MoC (Cmcm) (at 8 GPa) was studied in r²SCAN (remark: without LO-TO splitting), where its highest zone-center phonon frequency equals 555 cm-1. Within HSE06, SrNbNO2 (I4cm) (-0.5% uniaxial strain along [110]) (remark: without LO-TO splitting) is found to have a highest zone-center phonon frequency of 959 cm-1. orthorhombic ZnCoZr (Imma) was studied in r²SCAN (remark: without LO-TO splitting), where its highest zone-center phonon frequency equals 318 cm-1. When unstrained SiO2 (P41212) is measured, the highest zone-centre phonon is 1196 cm⁻¹ (powder, infrared spectroscopy). Within PBEsol, low cristobalite (SiO₂) (under biaxial strain of +1% in the (110) plane) (remark: without LO-TO splitting) is found to have a highest zone-center phonon frequency of 1183 cm-1.